Simulation summary

formula; space group; functional; E_f [eV per atom]; measured
KPbBr3; Cmcm; PBEsol; -1.4; -
corundum-type Mg4Nb2O9; -; MACE-MPA-0 (machine-learned potential); -2.8; formation enthalpy -4424 kJ/mol (powder, DSC heat of reaction of MgO with Nb2O5)